DFT results

compound & space group & system & theory & remark & result & observed \\
\hline
tetragonal PtS(101) & - & film thickness 6.0 Å & PBEsol & - & nearest-neighbor distance averaged over all atoms 2.254 Å; slab thickness between the outermost nuclei 4.445 Å; closest atom–atom distance 2.229 Å & - \\
ZrO2 & - & (100) film, about 9 Å thick, with Hf for the outermost Zr & BLYP & - & electron affinity 2.13 eV & - \\
Y4Ni3PtSb4 & P-43m & - & SevenNet-l3i5 (machine-learned potential) & - & shear modulus (VRH average) 34.56 GPa; VRH-averaged elastic modulus E 92.87 GPa; highest Γ-point phonon frequency of the simulation cell 203.9 cm⁻¹; YNiSb–YPtSb mixing energy (F-43m endmembers as reference) -2.399 meV per atom; Poisson's ratio (Voigt–Reuss–Hill average) 0.344; polycrystalline longitudinal sound velocity 4.373 km/s & - \\
TiSiC2(10-10) & P63mc & film thickness 13.8 Å & PBE & - & specific surface energy 1.70 J m⁻² & - \\
Sr4Hf3NbO12 & P-1 & - & PBEsol & - & heat of formation -3.35 eV atom⁻¹ & - \\
Pt(111) & Fm-3m & film thickness 4.6 Å & PW91 & doubtful: it includes the strain energy of another functional's geometry & specific surface energy 1.51 J m⁻² & Pt (Fm-3m): mean surface energy 2.49 J/m² (by extrapolating the liquid's surface tension to 0 K) \\
B2NP(11-20) & R3m & film thickness 5.8 Å & HSE06 & - & ionization potential (IP) 5.88 eV & - \\
ZrTiO4(100) & Pmn21 & film thickness 3.9 Å & HSE06 & - & ionization potential (IP) 8.67 eV & - \\
BaCaW2O8 & I-4 & - & PBE & - & calculated E_gap 4.34 eV & - \\
BaZnAsF & P4/nmm & - & PBEsol & - & heat of formation -1.92 eV atom⁻¹ & - \\
zinc-blende InN & - & neutral In interstitial, 32-atom cell, In-rich growth conditions & SCAN & doubtful: it includes the strain energy of another functional's geometry & defect formation enthalpy ΔHf 6.65 eV & - \\
InAlSb2(11-20) & R3m & film thickness 9.1 Å & LDA & - & ionization potential (IP) 4.84 eV & - \\